Calculated properties

RaHfSe3 (radium hafnium selenide) in C2/m; DFT (r2SCAN); bulk modulus B_0 37 GPa
CrB (chromium boride) in Pnma; DFT (r2SCAN); atomic volume 8 Å³ per atom; vs experimental value: CrB (Cmcm): volume 8.50 Å³/atom (diffraction)
intermetallic TaRu3 in Pm-3m; DFT (r2SCAN); energy cost of the most favourable interchange of two atoms of different species 1.04 eV
BiGe7O15F in P1, ISPIN = 1; hybrid DFT (HSE06); formation enthalpy -1.6 eV per atom
Rb3SbTe4 in I-43m; r²SCAN+rVV10 (remark: with most of the surface rearranged); surface energy weighted by Wulff facet area fractions 0.28 J/m2; particle flatness (Wulff model) 1; equilibrium crystal shape (ECS) elongation 1; Wulff crystal sphericity 0.94; formation energy at a particle size of 5 nm -0.722 eV per atom
In2AuS3Cl in R-3m; hybrid DFT (HSE06); theoretical E_gap 1.1 eV
Zr8Hf8C12F9 in P-3m1; DFT (r2SCAN); density 8.61 g/cc; cohesive energy 7.21 eV per atom; DOS(E_F) 0.124 per eV per atom
tetragonal zircon VBiO4 in I41/amd; DFT (r2SCAN); surface energy weighted by Wulff facet area fractions 0.42 J/m2; percentage of total facet area from the dominant form in the equilibrium morphology 46 %; particle flatness (Wulff model) 1; equilibrium crystal shape (ECS) elongation 1.19; Wulff crystal sphericity 0.89; formation energy at a particle size of 5 nm -2.065 eV per atom